V-phase Ni4Si7Ti4 was studied in r²SCAN, where its magnetic moment equals 0.00 μB per atom.
Within r²SCAN+rVV10, platinum dinitride(302) (space group Pa-3) (remark: perhaps lowered by a distortion) is found to have a surface energy of 2.93 J/m².
Within r²SCAN, the As interstitial in C2NbZr (space group R-3m) (remark: with one C atom pushed out of its site) is found to have a binding energy of one added As atom of -5.94 eV and a volume that one added As atom takes up of 25.3 Å³.
monoclinic dibarium titanate was studied in HSE, where its formation energy equals -3.12 eV per atom. In the lab, Ba2TiO4 (P21/c) shows a formation enthalpy of -2243 kJ/mol.
Within r²SCAN+rVV10, boron nitride (space group Fmm2) (remark: no self-trapped carrier was found) is found to have a hole self-trapping energy of 0.00 eV.
Mg2PtSc (space group Cmcm) was studied in r²SCAN, where its magnetic moment equals 0.00 μB per atom.
Within HSE, Ba2CaO6Te (space group Fm-3m) is found to have a computed least direct gap of 5.32 eV.
Within r²SCAN, Dy2HfO5 (space group P-1) is found to have a density of 9.01 g/cm³ and an energy above competing phases of 14 meV/atom.
Within r²SCAN, Cu15Si4(111) (space group I-43d) is found to have an adsorption energy of H by r2SCAN of -0.55 eV, an adsorption energy of S by r2SCAN of -1.78 eV and an adsorption energy of H less that of S by r2SCAN of 1.23 eV.
Within r²SCAN, Reuss's bound at 300 K, samarium orthoarsenate (space group I41/a) is found to have a Reuss bulk modulus at 300 K by r2SCAN of 147.9 GPa.
Bi7S48Sb24Ti (space group Cm) was studied in r²SCAN+rVV10, where its shear modulus equals 17 GPa and its Young's modulus equals 44 GPa.
The (101) surface of SnGe2Si (space group I-42d) was studied in r²SCAN+rVV10, where its surface energy equals 1.19 J/m².